{"formula": "NbWTe₄", "sg": "P6̄m2, hexagonal", "case": "neutral native Nb interstitial, 24-atom cell, μi = μi(pure element)", "xc": "rev-vdW-DF2", "energy of formation [eV]": 1.19}
{"formula": "Pb₂SSe", "sg": "R3̄m, rhombohedral", "case": "(112̄0)-oriented surface, film thickness 8.6 Å", "xc": "PET-MAD-S 1.6 (machine-learned potential)", "surface energy [J/m^2]": 0.28}
{"formula": "rutile TiO₂", "sg": "P4₂/mnm, tetragonal", "case": "(110)-oriented surface, film thickness 9.6 Å", "xc": "PW91", "remark": "doubtful: it includes the strain energy of another functional's geometry", "surface energy [J/m^2]": 0.81, "experiment": "TiO2 (rutile, P42/mnm): mean surface energy = 2.2 J/m² (anhydrous surface)"}
{"formula": "phenacite-type Ge₃N₄", "case": "neutral N vacancy (site 1 of 2), simulation box of 28 atoms", "xc": "GGA-PBE", "remark": "doubtful", "M_tot per cell [μB]": 0.406, "maximum local spin moment [μB]": 0.050}
{"formula": "TiSiO4", "sg": "Pmn21", "xc": "rigid-ion Morse (force field)", "volume [Å3/atom]": 9.4}
{"formula": "InP", "xc": "GGA-PBE", "calculated energy gap [eV]": 0.66, "experiment": "band gap = 1.34 eV (298 K)"}
{"formula": "Na2ReI4Br2", "case": "sheet", "xc": "HSE", "magnetization M [Bohr magnetons per atom]": 0.33}
{"formula": "Al₄P₃As", "sg": "Amm2, orthorhombic", "case": "neutral Al antisite on the As site, simulation box of 32 atoms", "xc": "GGA-PBEsol", "remark": "doubtful: the moment doesn't fit the electron count, so bands are partly filled on this k-mesh", "M_tot per cell [μB]": 1.331, "maximum local spin moment [μB]": 0.130}
{"formula": "CoNiSi4", "sg": "C2/m", "case": "(001) surface, 19.3 Å film", "xc": "GGA-PBEsol", "density of states within about 0.2 eV of the Fermi energy [states/eV per atom]": 0.285}
{"formula": "Mo2Pt3Au3", "sg": "P4mm", "xc": "MACE-MPA-0 (machine-learned potential)", "volume [Å3/atom]": 16.7}
{"formula": "HfTiN", "sg": "Cmmm", "case": "O substituting for N (next to 4 Hf and 2 Ti), 1 in 8", "xc": "GGA-PBE", "substitution energy E_sub [eV]": -1.41}
{"formula": "B2 NiAl", "xc": "GGA-PBEsol", "density of states within about 0.4 eV of the Fermi energy [states/eV per atom]": 0.426, "Hill-averaged shear modulus GH [GPa]": 76.63, "polycrystalline Young's modulus (Hill) [GPa]": 200.4, "elastic stiffness coefficient c11 [GPa]": 223.8, "elastic stiffness coefficient c12 [GPa]": 148.3, "elastic stiffness coefficient c44 [GPa]": 122.6, "experiment": "shear modulus = 71.5 GPa (B2, 298 K), Young's modulus = 188 GPa, C11 = 212 GPa (B2, single crystal, 298 K), C12 = 135.4 GPa (single crystal), C44 = 116.8 GPa (single crystal)"}
{"formula": "GaSe", "case": "isolated sheet", "xc": "r²SCAN", "electron affinity [eV]": 3.48}
{"formula": "WMoN₂", "sg": "Imm2, orthorhombic", "xc": "rev-vdW-DF2", "calculated energy gap [eV]": 0.00}
{"formula": "CrSiTe₃", "sg": "R3̄, rhombohedral", "case": "isolated sheet, 2L", "xc": "GGA-PBE", "ionization potential [eV]": 5.06}
{"formula": "InGaAs2", "sg": "Cm", "xc": "PET-OMAD-S (machine-learned potential)", "volume [Å3/atom]": 25.4}